Zn4CdS5 (space group I-4m2) | SevenNet-0 (machine-learned potential) (remark: without LO-TO splitting) | highest-frequency Γ mode without LO–TO splitting: 289 cm⁻¹
GaSbSeTe2, ultrathin sheet | PET-OMat-S (machine-learned potential) (remark: without LO-TO splitting) | highest-frequency Γ mode without LO–TO splitting: 197 cm⁻¹
δ′-NbN, ε_[0001] = +0.8%, uniaxial | PET-MAD-S 1.6 (machine-learned potential) (remark: without LO-TO splitting) | highest-frequency Γ mode without LO–TO splitting: 645 cm⁻¹
D019 Al3Y, biaxially strained by -3.6% in the (0001) plane, cell otherwise fixed | LDA (remark: without LO-TO splitting) | highest-frequency Γ mode without LO–TO splitting: 353 cm⁻¹
2H-SiC (space group P63mc), -2% biaxial strain in the (11-20) plane | PBEsol (remark: without LO-TO splitting) | highest-frequency Γ mode without LO–TO splitting: 868 cm⁻¹; vs expt.: unstrained SiC (3-layer polytype, F-43m): highest zone-centre phonon 795 cm⁻¹ (Raman)
In3Cu3Ag4 (space group Amm2, no. 38) | PET-OMat-S (machine-learned potential) (remark: without LO-TO splitting) | highest-frequency Γ mode without LO–TO splitting: 174 cm⁻¹
NbZr2SnO8 (space group Amm2) | MACE-MPA-0 (machine-learned potential) (remark: without LO-TO splitting) | highest-frequency Γ mode without LO–TO splitting: 654 cm⁻¹
SnGe4Si (space group P21, no. 4) | MACE-MPA-0 (machine-learned potential) (remark: without LO-TO splitting) | highest-frequency Γ mode without LO–TO splitting: 316 cm⁻¹
K2NiO2 (space group I4/mmm), -3% biaxial strain in the (001) plane, other dimensions held | PBEsol (remark: without LO-TO splitting) | highest-frequency Γ mode without LO–TO splitting: 836 cm⁻¹
VTa3S10 (space group Amm2, no. 38) | PET-MAD-S 1.6 (machine-learned potential) (remark: without LO-TO splitting) | highest-frequency Γ mode without LO–TO splitting: 498 cm⁻¹
CrMoN2 (space group Pmm2) | SevenNet-0 (machine-learned potential) (remark: without LO-TO splitting) | highest-frequency Γ mode without LO–TO splitting: 649 cm⁻¹
ZnCdSe2 (space group P-4m2, no. 115) | r2SCAN+D3(BJ)-ATM (remark: without LO-TO splitting) | highest-frequency Γ mode without LO–TO splitting: 202 cm⁻¹
Zn2Cd2Se3Te (space group Pmm2, no. 25), +2.4% shear, axes [001] and [010] | PBE (remark: without LO-TO splitting) | highest-frequency Γ mode without LO–TO splitting: 195 cm⁻¹
cubic perovskite NbSrO3 (space group Pm-3m, no. 221), under uniaxial strain of -1.5% in the [110] direction, other dimensions fixed | LDA (remark: without LO-TO splitting) | highest-frequency Γ mode without LO–TO splitting: 699 cm⁻¹
SiGe (space group Pmma), -3% biaxial strain in the (100) plane | PET-OMAD-S (machine-learned potential) (remark: without LO-TO splitting) | highest-frequency Γ mode without LO–TO splitting: 493 cm⁻¹; vs expt.: Si0.5Ge0.5 (diamond-type random alloy, Fd-3m): highest zone-centre phonon 490 cm⁻¹ (film, 300 K, Raman scattering)
Mg3ZnO4 (space group P4/mmm), at 2.5 GPa | PBEsol (remark: without LO-TO splitting) | highest-frequency Γ mode without LO–TO splitting: 610 cm⁻¹